Computed values

Formula  Symmetry  Case  Method  Remark  Result  measured
kesterite copper zinc germanium sulfide  -  r2SCAN-optimized structure  G0W0 from r2SCAN  -  computed min. direct gap 1.86 eV  band gap = 2.11 eV (10 K, optical transmission)
calcium magnesium silicide  Pnma, #62  point defect Caᵢ, under the most favorable growth conditions for the defect  r2SCAN with HSE06 band edges  further charges may be stable  formation energy in the +2 charge state with the Fermi level at the valence band maximum 2.81 eV; formation energy in the +1 charge state with the Fermi level at the valence band maximum 3.05 eV; formation energy in the 0 charge state with the Fermi level at the valence band maximum 3.33 eV  -
CoNi₂  P2₁/m, #11  -  r2SCAN + SOC  -  magneto-crystalline anisotropy energy density K_MCA 0.46 MJ/m³; magnetic anisotropy energy (MAE) 0.030 meV per magnetic atom; magnetic anisotropy field HK 0.95 T; magnetic hardness parameter κ 0.63; upper bound on (BH)_max 293 kJ/m³  -
corundum-type Mg₄Nb₂O₉  -  point defect Cl_O, 12g (0.03, 0.35, 0.92), in the defect's most favourable growth limit  r2SCAN with HSE06 band edges  -  formation energy in the +1 charge state with the Fermi level at the valence band maximum -1.75 eV  -
FeCl₆  P1̄, #2  -  r2SCAN+U+rVV10 shifted to the HSE06 gap  -  index of refraction at 589 nm 2.57; birefringence (λ = 589 nm) 1.787  -
Sc2PtAl3  R-3m  -  r2SCAN meta-GGA  -  principal component of the electric field gradient at the platinum site 6.69 ×10²¹ V/m²; EFG asymmetry (Pt) 0.00  -
CaIrF₆  R3̄, #148  -  r2SCAN meta-GGA  -  principal component of the electric field gradient at the iridium site 46.0 ×10²¹ V/m²; EFG asymmetry (Ir) 0.00  -
TaW₂Mo₃  P4/mmm, #123  -  r2SCAN meta-GGA  -  hyperbolic bandwidth 0.00 eV  -
LaAuIn₃  I4mm, #107  -  r2SCAN meta-GGA  -  magnitude of e²qQ/h at the Au site 62.3 MHz; highest-frequency Au NQR line 31.2 MHz  -
GaAl₂P₃  Cc, #9  point defect V_Ga, under the most favorable growth conditions for the defect  r2SCAN with HSE06 band edges  further charges may be stable  formation energy in the +3 charge state with the Fermi level at the valence band maximum 1.53 eV; formation energy in the +2 charge state with the Fermi level at the valence band maximum 2.11 eV; formation energy in the +1 charge state with the Fermi level at the valence band maximum 2.62 eV  -
Mn3Cr3V2O16  P1  -  r2SCAN+U shifted to the HSE06 gap  -  direct absorption coefficient at 589 nm 5.3 per μm  -
NiFeNbO₄F₂  Pm, #6  -  r2SCAN meta-GGA  -  Weiss temperature θW -374 K  -
silicon  C2/m, #12  -  r2SCAN meta-GGA  -  electron polaron effective mass 0.29 mₑ  -
Sr₃GaP₃  Cmce, #64  electrons as charge carriers  HSE06 + SOC  -  peak τ-scaled power factor σS²/τ at 900 K under the constraint abs(S) ≥ 100 μV K⁻¹ 20 ×10¹⁰ W/(m K² s)  -
tetragonal dimolybdenum nitride (100)/cubic LaNi₂(111) junction  -  -  r2SCAN+rVV10  -  ΔΦ (Mo₂N relative to LaNi₂) 0.79 eV  -
8H-silicon carbide  P6₃mc, #186  point defect Liᵢ, under the most favorable growth conditions for the defect  r2SCAN with HSE06 band edges  -  formation energy in the -1 charge state with the Fermi level at the valence band maximum 5.82 eV  -